First-principles data

Calculations on Ir2La5O12 (space group C2/m) with MGGAC (remark: doubtful: a missing or small moment may come from starting with too little spin, or none) yield an average DOS within approximately ±0.4 eV of the Fermi level of 0.325 states/eV per atom.
With GGA-PBEsol, we obtain for N at the O position (N_{O}) (6-fold site) in TaGdNaKO5 (space group P4/nmm) (1 out of 20) an a-axis length of 5.637 Å, a c lattice constant of 8.287 Å, an average distance from the dopant atom to the nearest neighboring atom of 1.904 Å and a relative change in volume per atom of 0.747 %.
With r2SCAN meta-GGA, we obtain for the (100) surface plane of Sn2Rh2Sr (space group I4/mmm) (4.4 Å thick film) a mean NN distance of 2.717 Å, a separation of the film's two opposite outermost atomic planes of 3.015 Å and a shortest nearest-neighbor distance of 2.609 Å.
With r²SCAN+D3(BJ), we obtain for Te at the Br position (Te_{Br}) (4-fold site) in ordered Cs0.4Li0.6Br (space group C2/m) (1 out of 15) a M_tot per cell of 1 Bohr magnetons and a maximum local spin moment of 0.334 Bohr magnetons.
With r2SCAN meta-GGA, we obtain for Ti at the Co position (Ti_{Co}) in CoPdO2 delafossite (1 out of 7) (remark: doubtful) an average DOS within approximately ±0.4 eV of the Fermi level of 0.332 states/eV per atom.
With PBEsol+DMFT, we obtain for CoMo2Ti3 (space group P4/mmm) a largest paramagnetic-state d-shell local moment at long times of 0.265 Bohr magnetons, a largest equal-time local magnetic moment of any d shell of 1.776 Bohr magnetons and a m*/m_band of 1.240.
With HSE12s, we obtain for a sheet of Cu2TiTe3 (space group P21/m) (2 layers) an ionization potential of 4.73 eV.
With r2SCAN meta-GGA, we obtain for Pd2HfMg (space group Fm-3m) an a-axis length of 6.475 Å.
With r2SCAN meta-GGA, we obtain for a neutral Y vacancy in Mg3Y3PdCuAl (space group P3) (27-atom cell) an average DOS within approximately ±0.4 eV of the Fermi level of 0.686 states/eV per atom.
With r²SCAN+rVV10, we obtain for the (110) surface plane of AgAuMn (space group I4mm) (7.1 Å thick film) a magnetization M of 1.53 μ_B/atom.
Calculations on a neutral Ta-on-Mo antisite defect (Ta_{Mo}) (next to 4 Mo and 4 Nb) in ordered Ta0.5Nb0.5Mo (space group Pmmm) (32-atom host supercell) with r2SCAN meta-GGA yield an average DOS within approximately ±0.4 eV of the Fermi level of 0.730 states/eV per atom.
Calculations on a free-standing 2D crystal of ZnYPS (space group R-3m) (1-layer) with rev-vdW-DF2 yield an ionization potential of 6.45 eV.
With HSE06 hybrid DFT, we obtain for the (110) surface of MnPt2Al (space group P4/mmm) (8.0 Å film) (remark: not the ground state; doubtful) an average DOS within approximately ±0.2 eV of the Fermi level of 0.346 states/eV per atom.
Calculations on Pb at the Si position (Pb_{Si}) in Nb3Si2 (space group P4/mbm) (1 out of 12) with r2SCAN meta-GGA yield an a-axis length of 6.795 Å, a c lattice constant of 3.532 Å, a doped-site bond distance d_avg, averaged over the 9 nearest neighbours of 2.786 Å and a relative change in volume per atom of 2.669 %.
With HSE06 hybrid DFT, we obtain for the (010) surface plane of NiFeSe4 (space group P21/c) (11.6 Å thick film) (remark: doubtful: the run may have ended in a false, metastable or unconverged electronic or spin state) a conduction band minimum below the vacuum level of 4.32 eV.
With rVV10, we obtain for TiZr2S4Se2 (space group Cm) (remark: doubtful) an electron effective mass of 0.71 m_0.
With r²SCAN+D3(BJ), we obtain for a free-standing 2D crystal of Pt3Ta2S2Se8 (space group C2/m) (2 monolayers) a work function of 5.36 eV.
Calculations on SiC (space group P3m1) with rMS-RPBEl yield a median photon energy hν for optical transitions of 7.612 eV.
Calculations on FeLa2Ge4 (space group Amm2) with PBEsol+DMFT yield a largest paramagnetic-state d-shell local moment at long times of 0.978 Bohr magnetons and a largest equal-time local magnetic moment of any d shell of 1.909 Bohr magnetons.
With DFT-LDA, we obtain for ZnMnHg4Mg2Te8 (space group I-42m) a calculated VBM–CBM gap of 0.27 eV.
With MVS, we obtain for Al9NbTa2 (space group I4/mmm) an average DOS within approximately ±0.4 eV of the Fermi level of 0.152 states/eV per atom.
Calculations on the (10-10) surface of Ti2Cu3Al (space group P63/mmc) (4.3 Å film) with GGA-PBEsol yield a work function of 3.94 eV.
Calculations on Ti at the Zr position (Ti_{Zr}) in AuZr4As (space group P4/mcc) (1 out of 16) with PET-MAD-S 1.6 (machine-learned potential) yield an energy of substitution of 0.48 eV.
With DFT-LDA, we obtain for the (100) surface plane of AlInTe3 (space group P21/c) (12.4 Å thick film) an ionization potential of 5.63 eV.
With r²SCAN+SOC, we obtain for BiNb5 (space group C2/m) an average DOS within approximately ±0.4 eV of the Fermi level of 0.761 states/eV per atom.
Calculations on Pd at the Rh position (Pd_{Rh}) (next to 4 Mg and 4 Y) in Rh3Y2Mg (space group P-3m1) (1 out of 18) with HSE06 hybrid DFT yield an average DOS within approximately ±0.4 eV of the Fermi level of 0.251 states/eV per atom.
With r2SCAN meta-GGA, we obtain for the (010) surface plane of MoWTa3 (space group C2/m) (9.1 Å thick film) a surface energy per unit area of 2.86 J/m².
Calculations on the (11-20) surface plane of GaB2P2Sb (space group P3m1) (7.2 Å thick film) with GGA-PBEsol yield a conduction band minimum below the vacuum level of 4.65 eV.
Calculations on Al at the Cd position (Al_{Cd}) (site 2 of 2) in ordered Cd0.75Hg0.25Te (space group I-42m) (1 out of 15) with PET-OMat-S+D3(BJ) (machine-learned potential) yield an energy of substitution of 0.05 eV.
Calculations on Fe at the Si position (Fe_{Si}) in C40 CrSi2 (space group P6222) (1 out of 18) with TM (remark: doubtful: it includes the strain energy of another functional's geometry) yield an energy of substitution of 1.53 eV.
With GGA-PBEsol, we obtain for the (10-10) surface plane of 2H delafossite AlAgO2 (5.0 Å thick film) an ionization potential of 5.15 eV.
Calculations on SnZnAgCuS4 (space group I-4) with GGA-PBEsol yield a calculated VBM–CBM gap of 0.00 eV. Measurements on SnZnAgCuS4 (I-4) find a band gap of 1.57 eV (film, reflectance).